Computed values

Zn2GeSiP4 (I-4, #82) by DSH -> computed band gap 1.94 eV
monoclinic disilver carbonate, at 8 GPa by DFT (LDA) -> volume 10.6 Å³ per atom [observed: Ag2CO3 (P21/m) at ambient pressure: volume 12.57 Å³/atom (diffraction)]
Al3PAs2 (I-4m2, #119), +2% biaxial strain in the (001) plane by TPSS -> energy relative to the unstrained cell 6.127 meV/atom, mean in-plane stress, positive in tension 2.177 GPa
thallium mononitrate (R3m, #160) by MACE-MPA-0 (machine-learned potential) (remark: doubtful: it relaxed to a cell whose proportions differ from the given one's by over 8%) -> elastic constant C44 5.21 GPa, Poisson's ratio (Hill average) 0.365, longitudinal speed of sound in a polycrystal 2.432 km/s, transverse speed of sound in a polycrystal 1.122 km/s, elastic Debye temperature 141.0 K